When cubic AlN in F-43m, cubic is calculated with PET-OMAD-S (machine-learned potential), the bulk modulus is 194 GPa. Experiment gives AlN (P63mc) a bulk modulus of 201 GPa.
When chernovite (YAsO4) is calculated with PET-OMAD-S (machine-learned potential), the bulk modulus is 133 GPa. As measured, it has a bulk modulus of 142 GPa (zircon, powder, 300 K, high-pressure XRD).
When GaAlAu in R-3m, rhombohedral (m/n superlattice, m = 2, n = 2) is calculated with DFT-r2SCAN, the bulk modulus is 108 GPa.
When LiTaO3 in P6322 is calculated with PET-OMAD-S (machine-learned potential), the bulk modulus is 184 GPa. Experiment gives LiTaO3 (R3c) a bulk modulus of 124.6 GPa (single crystal, 298 K, constant E, Reuss value from measured single-crystal elastic constants).
We ran PET-MAD-S 1.6 (machine-learned potential) on RuSc in Pm-3m, cubic (at the lattice parameters of TiRu) and found that its bulk modulus is 217 GPa.
We ran DFT-r2SCAN on MgSr3O4 in Pm-3m, cubic and found that its bulk modulus is 102 GPa.
We ran PET-OMAD-S (machine-learned potential) on HfTi2B6 in R-3m and found that its bulk modulus is 224 GPa.
We ran DFT-PBEsol on ThCr2Si2-type ScCo2Si2 and found that its bulk modulus is 171 GPa.
We ran DFT-PBEsol on Ir2AgNi in P4/mmm, tetragonal and found that its bulk modulus is 260 GPa.
When B1 CsBr is calculated with DFT-PBEsol, the bulk modulus is 13 GPa. Experiment gives CsBr (cubic, Pm-3m) a bulk modulus of 16 GPa (polycrystal, 293 K).
We ran PET-MAD-S 1.6 (machine-learned potential) on Li in Im-3m and found that its bulk modulus is 12 GPa. When it is measured, the bulk modulus is 12 GPa (298 K).
We ran DFT-PBEsol on NbW in Pm-3m and found that its bulk modulus is 252 GPa.
We ran PET-OMAD-S (machine-learned potential) on tetragonal MoBaO4 and found that its bulk modulus is 60 GPa. When it is measured, the bulk modulus is 56 GPa (scheelite, high-pressure synchrotron powder X-ray diffraction).
We ran DFT-PBE on rock-salt RbBr in Fm-3m and found that its bulk modulus is 12 GPa. In experiments on it, the bulk modulus is 13 GPa (rocksalt, 293 K).
When Zn2SeS in P-4m2, tetragonal is calculated with DFT-PBEsol, the bulk modulus is 72 GPa.
We ran DFT-PBEsol on C49-TiSi2 and found that its bulk modulus is 141 GPa. In the lab, TiSi2 (Fddd) shows a bulk modulus of 148.9 GPa (single crystal, Hill average of Nakamura's measured elastic constants).
When fcc Au is calculated with DFT-PBEsol, the bulk modulus is 178 GPa. When it is measured, the bulk modulus is 173.2 GPa (298 K, isothermal).
When zinc-blende ZnSe in F-43m (+0.75% biaxial strain in the (001) plane) is calculated with DFT-PBEsol, the bulk modulus is 64 GPa. When unstrained ZnSe (zincblende, F-43m) is measured, the bulk modulus is 62.4 GPa.
When Cd2TlCa3 in P-3m1, trigonal is calculated with DFT-PBEsol, the bulk modulus is 37 GPa.
When Al3NiCoPt in P4mm, tetragonal is calculated with SevenNet-0 (machine-learned potential), the bulk modulus is 169 GPa.
We ran DFT-PBEsol on CdPb2S2Se in P-3m1, trigonal and found that its bulk modulus is 65 GPa.
We ran PET-OMat-S (machine-learned potential) on Mo2NbCN2 in P3m1 and found that its bulk modulus is 330 GPa.
We ran DFT-PBEsol on dolomite CaMgC2O6 in R-3 and found that its bulk modulus is 97 GPa. As measured, it has a bulk modulus of 94.1 GPa (dolomite, single crystal, high-pressure single-crystal X-ray diffraction).
We ran PET-OMAD-S (machine-learned potential) on AlMoWTi in F-43m, cubic and found that its bulk modulus is 192 GPa.
We ran PBE+D3(BJ) on GeSSe in P3m1 (-1% uniaxial strain along [0001]) and found that its bulk modulus is 41 GPa.
We ran DFT-PBEsol on CuAu-ordered Ga2PAs in P-4m2 and found that its bulk modulus is 77 GPa.
When AuCs in Pm-3m, cubic (+1.2% equibiaxial strain in (110)) is calculated with DFT-PBEsol, the bulk modulus is 14 GPa.
We ran PET-OMAD-S (machine-learned potential) on RhCu in P4/mmm, tetragonal and found that its bulk modulus is 219 GPa.
We ran DFT-PBEsol on WC-type NbN and found that its bulk modulus is 339 GPa. As measured, NbN (hexagonal epsilon-NbN, P63/mmc) has a bulk modulus of 373.3 GPa (ceramic, 300 K, ultrasonic interferometry).
We ran DFT-PBEsol on zinc-blende CdSe in F-43m and found that its bulk modulus is 52 GPa. Measurements on CdSe (wurtzite, P63mc) find a bulk modulus of 53 GPa.
We ran DFT-PBEsol on CaCd2Sb2 in P-3m1 and found that its bulk modulus is 45 GPa.
We ran DFT-PBEsol on hexagonal ZnS (wurtzite input cell) and found that its bulk modulus is 79 GPa. Measurements on ZnS (P63mc) find a bulk modulus of 76 GPa (single crystal).